Compound  Space group  Case  Functional  Volume per atom [A^3/atom]  experiment
rhombohedral ScBiO3  R3c  -  PW91  14.1  ScBiO3 (C2): volume 13.73 Å³/atom (diffraction)
monoclinic ordered PtGe0.25Si0.75  Pm  -  RPBE  16.1  -
tetragonal MgZn2O3  I-4m2  biaxial ε∥ = +1.2%, (001) plane  SevenNet-l3i5 (machine-learned potential)  12.4  -
GaAl2Sb2As  Imm2  -  PBE  27.9  -